Crystal & Space group & Functional & B$_0$ [GPa] & lab value \\
\hline
orthorhombic carbon dioxide (CO$_2$) & Cmce & rVV10 & 10 & CO2 (Pa-3): bulk modulus = 8 GPa (from measured speeds of sound) \\
tetragonal BaO$_8$V$_5$ & P4/m & PET-MAD-S 1.6 (machine-learned potential) & 192 & - \\